LaAgOSe (I41md), at 6 GPa
functional: DFT-PBEsol
length of lattice vector a: 4.581 Å
lattice parameter c: 13.94 Å
ρ: 7.760 g/cm3
mean NN distance: 2.343 Å
minimum first-shell distance around La: 2.309 Å
longest La bond length in the first coordination shell: 2.309 Å

kappa-Fe3AlC (Pm-3m)
functional: DFT-PBEsol
length of lattice vector a: 3.713 Å
ρ: 6.702 g/cm3
mean NN distance: 2.010 Å
measured: a = 3.758 Å (CaTiO3 type)

FeB-type TiSi, -1% [001] uniaxial strain
functional: DFT (r2SCAN)
length of lattice vector a: 6.528 Å
unit cell dimension b: 3.640 Å
lattice parameter c: 4.941 Å
ρ: 4.297 g/cm3
mean NN distance: 2.467 Å
minimum first-shell distance around Si: 2.387 Å
measured: TiSi (Pnma): a = 6.55, b = 3.64, c = 4.99 Å (published cell of synthetic TiSi, on the paper's own axes); unstrained TiSi (Pnma): density = 4.21 g/cm³ (X-ray)

TaWCo6 (P4/mmm, #123), +1.6% isotropic strain within the (001) plane
functional: DFT (r2SCAN)
length of lattice vector a: 3.638 Å
lattice parameter c: 7.055 Å
ρ: 12.77 g/cm3
mean NN distance: 2.519 Å
minimum first-shell distance around W: 2.503 Å
longest W bond length in the first coordination shell: 2.573 Å

AlBN2 (Pmm2, #25), under 4.5 GPa pressure
functional: r²SCAN+D3(BJ)
length of lattice vector a: 2.729 Å
unit cell dimension b: 6.224 Å
lattice parameter c: 9.903 Å
ρ: 2.598 g/cm3
mean NN distance: 1.535 Å
minimum first-shell distance around B: 1.409 Å

In4Al2N3As3 (Pmm2, #25), -1% isotropic strain within the (001) plane
functional: DFT-PBEsol
length of lattice vector a: 3.589 Å
unit cell dimension b: 3.876 Å
lattice parameter c: 16.40 Å
ρ: 5.676 g/cm3
mean NN distance: 2.224 Å
minimum first-shell distance around As: 2.418 Å

ZrTi3O8 (P-4m2, #115), +1.5% [110] uniaxial strain
functional: DFT-PBEsol
length of lattice vector a: 3.845 Å
lattice parameter c: 9.809 Å
ρ: 4.156 g/cm3
mean NN distance: 1.966 Å
minimum first-shell distance around Zr: 2.014 Å
longest Zr bond length in the first coordination shell: 2.187 Å

Co2PtSi6 (Immm, #71), -1.5% isotropic strain within the (100) plane
functional: DFT-PBEsol
length of lattice vector a: 3.868 Å
unit cell dimension b: 5.510 Å
lattice parameter c: 11.25 Å
ρ: 6.667 g/cm3
mean NN distance: 2.304 Å
minimum first-shell distance around Si: 2.278 Å

In2SeS, isolated sheet
functional: DFT-PBE
length of lattice vector a: 4.001 Å
mean NN distance: 2.617 Å
height difference Δz between the highest and lowest atoms: 5.279 Å

Ba4EuGa5Pb (Amm2, #38)
functional: PBE+U
length of lattice vector a: 10.84 Å
unit cell dimension b: 6.026 Å
lattice parameter c: 10.40 Å

CsMnP (P4/nmm), spins ferromagnetic
functional: DFT-PBEsol
length of lattice vector a: 3.801 Å
lattice parameter c: 12.13 Å
ρ: 4.146 g/cm3
mean NN distance: 2.645 Å
measured: CsMnP (P4/nmm): a = 4.28, c = 8.737 Å (diffraction)

SnSi6C7 (R3m), +3% biaxial strain in the (0001) plane
functional: DFT (r2SCAN)
length of lattice vector a: 3.243 Å
lattice parameter c: 53.98 Å
ρ: 3.762 g/cm3
mean NN distance: 1.901 Å
minimum first-shell distance around C: 1.845 Å
longest C bond length in the first coordination shell: 2.071 Å

MnNi3O4 (P2/m, #10), +1% isotropic strain within the (001) plane
functional: DFT-PBEsol
length of lattice vector a: 3.004 Å
unit cell dimension b: 5.930 Å
lattice parameter c: 4.125 Å
ρ: 6.668 g/cm3
mean NN distance: 2.062 Å
minimum first-shell distance around O: 2.062 Å

Fe2HfSi2 (Pbcm)
functional: DFT-PBE
length of lattice vector a: 7.431 Å
unit cell dimension b: 7.019 Å
lattice parameter c: 5.030 Å
measured: a = 7.445, b = 7.054, c = 5.057 Å (orthorhombic HfFe2Si2 type, powder X-ray diffraction, on the paper's own axes)

SrMn2As2 (P-3m1, #164), -0.8% isotropic strain within the (0001) plane
functional: DFT-PBE
length of lattice vector a: 4.187 Å
lattice parameter c: 7.315 Å
ρ: 5.193 g/cm3
mean NN distance: 2.579 Å
minimum first-shell distance around Sr: 3.151 Å
longest Sr bond length in the first coordination shell: 3.151 Å
measured: SrMn2As2 (trigonal, corrugated honeycomb Mn layers, P-3m1): a = 4.29, c = 7.24 Å (single crystal, 5 K, single-crystal neutron diffraction)

Nb3Mo3Al2 (R32, #155), +2% isotropic strain within the (0001) plane
functional: DFT-PBEsol
length of lattice vector a: 7.264 Å
lattice parameter c: 8.525 Å
ρ: 7.934 g/cm3
mean NN distance: 2.598 Å
minimum first-shell distance around Mo: 2.534 Å
longest Mo bond length in the first coordination shell: 3.183 Å

TiAgAl2 (Fm-3m, #225)
functional: DFT-PBE
length of lattice vector a: 6.411 Å
ρ: 5.287 g/cm3
mean NN distance: 2.776 Å

PbCdS2 (Cm, #8)
functional: rev-vdW-DF2
length of lattice vector a: 11.76 Å
unit cell dimension b: 3.933 Å
lattice parameter c: 4.125 Å
ρ: 6.682 g/cm3
mean NN distance: 2.688 Å
conventional unit cell angle β: 90.11 degrees

HfOs2 Laves phase, +0.75% [11-20] uniaxial strain
functional: DFT (r2SCAN)
length of lattice vector a: 5.177 Å
lattice parameter c: 8.517 Å
ρ: 18.69 g/cm3
mean NN distance: 2.691 Å
minimum first-shell distance around Hf: 3.020 Å
longest Hf bond length in the first coordination shell: 3.211 Å
measured: unstrained HfOs2 (C14, P63/mmc): a = 5.184, c = 8.468 Å

WMoMnB2 (Cmmm, #65), -0.75% isotropic strain within the (001) plane
functional: DFT-PBEsol
length of lattice vector a: 8.053 Å
unit cell dimension b: 8.068 Å
lattice parameter c: 3.167 Å
ρ: 11.50 g/cm3
mean NN distance: 2.119 Å
minimum first-shell distance around Mo: 2.302 Å

PbFCl-type SrFCl, -2.4% isotropic strain within the (001) plane
functional: DFT-PBEsol
length of lattice vector a: 3.994 Å
lattice parameter c: 7.102 Å
ρ: 4.166 g/cm3
mean NN distance: 2.652 Å
minimum first-shell distance around F: 2.461 Å
longest F bond length in the first coordination shell: 2.461 Å
measured: unstrained SrFCl (PbFCl type, P4/nmm): a = 4.129 Å

AlIn3O6 (R3, #146), +0.8% isotropic strain within the (0001) plane
functional: DFT-PBE
length of lattice vector a: 5.427 Å
lattice parameter c: 14.15 Å
ρ: 6.450 g/cm3
mean NN distance: 2.026 Å
minimum first-shell distance around Al: 1.947 Å
longest Al bond length in the first coordination shell: 2.014 Å

trigonal Te (P3121, #152), under 1.5 GPa pressure
functional: PBE+D3(BJ)
length of lattice vector a: 4.222 Å
lattice parameter c: 5.952 Å
ρ: 6.917 g/cm3
ΔV/V_0: -3.558 %
measured: Te (hexagonal (A8), P3121) at ambient pressure: a = 4.457, c = 5.929 Å (293 K); Te (hexagonal-rhombohedral, metallic, P3121) at ambient pressure: density = 6.24 g/cm³

Ge2Ga2Se5 (P-3m1, #164), under 2 GPa pressure
functional: rev-vdW-DF2
length of lattice vector a: 3.805 Å
lattice parameter c: 15.31 Å
ρ: 5.875 g/cm3
mean NN distance: 2.635 Å
minimum first-shell distance around Ga: 2.512 Å
longest Ga bond length in the first coordination shell: 2.820 Å